Computed values

[r²SCAN+rVV10] VTe (Pmmn), no spin: volume = 23.4 Å³/atom; vs measured: VTe (P63/mmc): volume = 20.61 Å³/atom (diffraction)
[anisotropic Eliashberg theory in r²SCAN] Ti3Si2 (P4/mbm): Tc (anisotropic Eliashberg, r2SCAN) = 0.0 K